First-principles data

1. rhombohedral LiAg (R-3m, No. 166), In at the Li position (In_Li), substitution level 1/16: PBE a-axis length 2.929 Å, lattice parameter c 13.64 Å, average distance from the dopant site to its 12 nearest neighbors 2.913 Å, atomic volume change ΔΩ/Ω_0 1.375 %
2. CoNiSi4 (P4/nmm): PBE a-axis length 3.798 Å, lattice parameter c 10.83 Å, mass density 4.891 g cm⁻³, ⟨d_NN⟩ 2.313 Å, minimum interatomic distance 2.295 Å
3. monoclinic Hf4TiC5 (C2/m, No. 12), Mn at the Hf position (Mn_Hf) (site 2 of 2), substitution level 1/12: r²SCAN a-axis length 5.589 Å, cell length b 3.227 Å, lattice parameter c 13.26 Å, average distance from the dopant site to its 6 nearest neighbors 2.237 Å, atomic volume change ΔΩ/Ω_0 -1.640 %
4. rhombohedral Ga7P4As3 (R3, No. 146): PBEsol a-axis length 10.35 Å, lattice parameter c 9.579 Å
5. orthorhombic MnPd2 (Pnma, No. 62), Co at the Mn position (Co_Mn), substitution level 1/8: PBEsol a-axis length 5.390 Å, cell length b 3.908 Å, lattice parameter c 8.033 Å, average distance from the dopant site to its 12 nearest neighbors 2.696 Å, atomic volume change ΔΩ/Ω_0 -0.789 %
6. orthorhombic TlTaS3 (Pnma, No. 62): PBE a-axis length 9.426 Å, cell length b 3.533 Å, lattice parameter c 14.68 Å, mass density 6.543 g cm⁻³, ⟨d_NN⟩ 2.518 Å, minimum interatomic distance 2.263 Å [experiment: a = 9.228, b = 3.503, c = 14.209 Å (diffraction, on the paper's own axes)]
7. tetragonal LaNi2SnSi (I4mm, No. 107): PBE a-axis length 4.278 Å, lattice parameter c 10.24 Å, mass density 7.141 g cm⁻³, ⟨d_NN⟩ 2.538 Å, minimum interatomic distance 2.329 Å
8. orthorhombic Ga3As2Sb (Imm2, No. 44): PBEsol a-axis length 4.127 Å, cell length b 12.37 Å, lattice parameter c 5.824 Å, mass density 5.371 g cm⁻³, ⟨d_NN⟩ 2.490 Å, minimum interatomic distance 2.467 Å
9. InTe, sheet: r²SCAN a-axis length 4.335 Å, ⟨d_NN⟩ 2.824 Å, distance between the outermost atomic planes 5.544 Å, avg. distance from In to its 4 NNs 2.840 Å
10. trigonal GaAl3N4 (P3m1, No. 156), Si at the Ga position (Si_Ga), substitution level 1/4: PBEsol a-axis length 3.128 Å, lattice parameter c 10.07 Å, average distance from the dopant site to its 4 nearest neighbors 1.773 Å, atomic volume change ΔΩ/Ω_0 -0.255 %
11. natrotantite (Na2Ta4O11), Li at the Na position (Li_Na), substitution level 1/4: r²SCAN a-axis length 6.225 Å, lattice parameter c 36.72 Å, average distance from the dopant site to its 7 nearest neighbors 2.541 Å, atomic volume change ΔΩ/Ω_0 0.069 %
12. rhombohedral SiGe (R-3m, No. 166), Sn at the Ge position (Sn_Ge) (next to 4 Ge), substitution level 1/16: r²SCAN a-axis length 3.946 Å, lattice parameter c 38.64 Å, average distance from the dopant site to its 4 nearest neighbors 2.549 Å, atomic volume change ΔΩ/Ω_0 1.487 %
13. dhcp K (P63/mmc): PBE a-axis length 4.657 Å, lattice parameter c 15.35 Å, mass density 0.901 g cm⁻³, ⟨d_NN⟩ 4.657 Å, minimum interatomic distance 4.657 Å [experiment: K (cubic, Im-3m): density = 862 kg/m³ (298 K)]
14. monoclinic Ga2TeSe (Cm, No. 8), I at the Te position (I_Te) (site 2 of 3), substitution level 1/9: PBE+D3(BJ) a-axis length 16.75 Å, cell length b 3.995 Å, lattice parameter c 10.08 Å, average distance from the dopant site to its 3 nearest neighbors 2.844 Å, atomic volume change ΔΩ/Ω_0 0.211 %
15. triclinic TlInAl2Br8 (P-1, No. 2): rev-vdW-DF2 a-axis length 6.417 Å, cell length b 7.588 Å, lattice parameter c 8.208 Å, mass density 4.724 g cm⁻³, ⟨d_NN⟩ 2.635 Å, mean interlayer distance 5.714 Å
16. trigonal ScGe2SbTe5 (P3m1, No. 156), I at the Te position (I_Te) (next to 3 Sb), 5% I substitution: rev-vdW-DF2 a-axis length 4.233 Å, lattice parameter c 17.06 Å, average distance from the dopant site to its 3 nearest neighbors 3.181 Å, atomic volume change ΔΩ/Ω_0 0.890 %